* rock-salt ScSe in Fm-3m, -4.5% biaxial strain in the (111) plane: PBEsol volume 19.0 Å³ per atom [experiment: unstrained ScSe (Fm-3m): volume = 20.09 Å³/atom (diffraction)]
* triclinic C4H6N4O3S2 in P-1, at p = 2 GPa: MACE-MPA-0+D3(BJ) (machine-learned potential) volume 10.1 Å³ per atom [experiment: C4H6N4O3S2 (P-1) at ambient pressure: volume = 10.81 Å³/atom (100 K, diffraction)]
* Ge5Se6 in R-3m: vdW-DF2 (remark: doubtful: it relaxed to a cell whose proportions differ from the given one's by over 8%) volume 27.8 Å³ per atom
* montroydite (HgO) in Pnma: rev-vdW-DF2 volume 16.7 Å³ per atom [experiment: volume = 16.07 Å³/atom (diffraction)]